r²SCAN predicts that Cu3Zn4 (I4/mmm, no. 139) (remark: without LO-TO splitting) has an ω_max(Γ) of 214 cm-1.
r2SCAN+D3(BJ) gives 36H-SiC (P3m1, no. 156) (biaxially strained by -2.25% in the (0001) plane) an average volume per atom of 9.8 Å³/atom. Measurements on unstrained SiC (P3m1) find a volume of 10.33 Å³/atom (diffraction).
HSE06 predicts that RuCaO4 (I41/amd, no. 141) (biaxially strained by -2% in the (001) plane) has a magnetic moment of 0.00 Bohr magnetons per atom.
r²SCAN gives wolframite-type GaTaO4 (P2/c) (+3% biaxial strain in the (001) plane, other dimensions held) (remark: doubtful: two programs disagree under PBEsol) a strain energy per atom of 28.23 meV/atom.